Simulation summary

HSE06 predicts that Zr4Nb4SiGe3 in I4mm has an average volume per atom of 18 Å3/atom.
HISS gives monoclinic Ru2Mo2CN in Pm, #6 an average volume per atom of 11 Å3/atom.
r2SCAN gives tetragonal Al3GaN4 in I-42m, #121 an average volume per atom of 11 Å3/atom.
r2SCAN predicts that HfGe3O8 in Pm has an average volume per atom of 13 Å3/atom.
PBEsol gives orthorhombic MoVTi2N2 in Imm2, #44 an average volume per atom of 12 Å3/atom.
GFN1-xTB (tight binding) gives TaW6 in R-3m an average volume per atom of 17 Å3/atom.
HSE06 gives B82-AlZr2 an average volume per atom of 20 Å3/atom.
HSE06 gives tetragonal LiRh2Zr in P4/mmm, #123 an average volume per atom of 15 Å3/atom.
In experiments on unstrained CaF2 (Fm-3m), the volume is 13.59 Å³/atom (diffraction). PET-OMat-S (machine-learned potential) predicts that fluorite calcium fluoride (+3% biaxial strain in the (110) plane) has an average volume per atom of 14 Å3/atom.
In experiments on BaZnOS (Cmcm), the volume is 19.47 Å³/atom (240 K, diffraction). PBEsol gives hexagonal barium zinc oxysulfide (BaZnOS) in P63mc, #186 an average volume per atom of 21 Å3/atom.
PBEsol predicts that LaTi2TaO8 in I-4m2 has an average volume per atom of 13 Å3/atom.
PET-MAD-S 1.6 (machine-learned potential) gives trigonal Be3Cd3Se4Te2 in P3m1, #156 an average volume per atom of 25 Å3/atom.
PBEsol predicts that PtAu3 in P4/mmm has an average volume per atom of 16 Å3/atom.
WC predicts that CsAuCdSe2 in Cmme has an average volume per atom of 30 Å3/atom.
r2SCAN predicts that rhombohedral Pb3SnS8 in R-3, #148 has an average volume per atom of 27 Å3/atom.
PBEsol gives hexagonal Cd2Ti in P6/mmm, #191 an average volume per atom of 19 Å3/atom.